Calculated properties

| crystal | space group | system | experiment | functional | result |
|---|---|---|---|---|---|
| SrZnBiSb | I4/mmm | - | - | DFT (LDA) | calculated Eg 0.0 eV |
| MnC2N2S2 | C2/m | spins parallel | MnC2N2S2 (C2/m): band gap 4.2 eV (powder, diffuse reflectance) | HSE06+D3(BJ) | calculated Eg 3.3 eV |
| RbKNaAuF6 | No. 216 | - | - | DFT (LDA) | cell volume per atom 15 Å^3/atom |
| Re2MoTe6 | No. 12 | - | - | HLE17 | average DOS within approximately ±0.2 eV of the Fermi level 0.700 states/eV per atom |